DFT results

HfSiZn2 [P4/mmm] by PBEsol => energy of formation -0.36 eV per atom
As3Ga2In4N3 [Pmm2] by PBEsol (remark: without LO-TO splitting) => top optical phonon 477 cm⁻¹
BaSiSr [Pnma] by PET-OMAD-S (machine-learned potential) => shear modulus (Hill average) 15.93 GPa, Young's modulus (Hill average) 39.96 GPa, Poisson's ratio (Hill average) 0.254, longitudinal speed of sound in a polycrystal 3.441 km/s, transverse speed of sound in a polycrystal 1.976 km/s, elastic Debye temperature 201.1 K
Bi2In3O14Y3 [C2] by r2SCAN (remark: doubtful) => hole mass (harmonic mean over directions) 1.909 m_e
In2Ge2Ga2Te3Se3 [Amm2] by HISS (remark: doubtful: the cell and its end members may not have kept one structure) => energy of mixing from InGeGaTe3 and InGeGaSe3 in the I4mm structure 12.63 meV/atom
V4W [P-1] by HSE06 => volume 13.6 Å³ per atom
Nb4V2CN [P-3m1] by MACE-MPA-0 (machine-learned potential) (remark: without LO-TO splitting) => top optical phonon 526 cm⁻¹
IrTi3 [Immm] by r²SCAN+rVV10 => density of states within about 0.2 eV of the Fermi level 0.978 states/eV per atom, mean Fermi velocity 2.922 10⁵ m/s
BCo [P63/mmc] by r2SCAN => volume 8.0 Å³ per atom [observed: BCo (Pnma): volume 7.86 Å³/atom (diffraction)]
ZnSnBr6 [R-3] by LDA => calculated band gap 0.79 eV
TaAgPtZn [I-4m2] by HSE06 (remark: doubtful: it relaxed to a cell whose proportions differ from the given one's by over 8%) => elastic constant C13 186.2 GPa, elastic constant C33 194.3 GPa, elastic constant C44 84.38 GPa, Poisson's ratio (Hill average) 0.422, longitudinal speed of sound in a polycrystal 4.014 km/s, transverse speed of sound in a polycrystal 1.470 km/s
Ge5Si3 [Pm], (001) in-plane biaxial strain of +2.4% by GFN1-xTB (tight binding) (remark: doubtful: the gap is so narrow that the bands may be crossed or inverted) => calculated smallest direct gap 0.219 eV
AgSiY2 [Fm-3m] by LDA+SOC => density of states within about 0.2 eV of the Fermi level 0.874 states/eV per atom, mean Fermi velocity 2.598 10⁵ m/s
Al3Pt5 [Cmmm] by HSE06 => bulk modulus 222 GPa
GaHf2N [P63/mmc] by LDA => density of states within about 0.2 eV of the Fermi level 0.303 states/eV per atom
BrClI2KRb [P1] by r2SCAN => mean electron mass 0.92 electron masses
AuPt2Zn [P4/mmm] by HSE06 => density of states within about 0.2 eV of the Fermi level 0.471 states/eV per atom, mean Fermi velocity 6.102 10⁵ m/s, shear modulus (Hill average) 56.22 GPa, Young's modulus (Hill average) 153.8 GPa, elastic constant C11 235.7 GPa, elastic constant C12 175.0 GPa
WNbCN [Pmma] by r2SCAN => energy of formation -0.52 eV per atom
CdMg2S4Zn [Amm2] by r2SCAN => density 3.267 g/cm³, mean distance to the nearest neighbour 2.404 Å, lattice constant a 3.992 Å, lattice constant b 8.023 Å, lattice constant c 11.26 Å, mean distance from S to its 4 nearest neighbours 2.447 Å
ClKLi2Se [I4mm] by LDA => energy of formation -1.55 eV per atom
BiLiZr [P4/nmm], cell parameters taken from ScZrBi by PBEsol => lowest optical phonon at the zone centre (negative if imaginary) -71.79 cm⁻¹
AlYZn2 [Amm2] by SOGGA => calculated band gap 0.00 eV
AuTiZn2 [P4/mmm] by BLYP => volume 16.5 Å³ per atom
Ag2BaHfS2Se2 [C2] by PBEsol => energy of formation -1.06 eV per atom
Ca4Pd4ZnAg [C2/m] by PET-OMat-S (machine-learned potential) (remark: without LO-TO splitting) => top optical phonon 210 cm⁻¹
BaHHgSb [P4/nmm], cell parameters taken from BaHgAsH by r2SCAN => lowest optical phonon at the zone centre (negative if imaginary) 33.01 cm⁻¹
Bi3In4P [P-43m] by HISS => volume 34.0 Å³ per atom
IrRh2Sb [I4/mmm] by TASK => calculated band gap 0.00 eV
PbHg3Te4 [P-43m] by TASK => calculated smallest direct gap 1.034 eV
Na2Li2BaP2 [R-3m] by PET-MAD-S 1.6 (machine-learned potential) => elastic constant C44 25.83 GPa, Poisson's ratio (Hill average) 0.177, longitudinal speed of sound in a polycrystal 5.180 km/s, transverse speed of sound in a polycrystal 3.244 km/s, elastic Debye temperature 378.1 K
Al3As4In [Pm] by GLLB-SC => mean electron mass 0.32 electron masses
CaAlGaTe4 [Ama2] by PBEsol => volume 30.3 Å³ per atom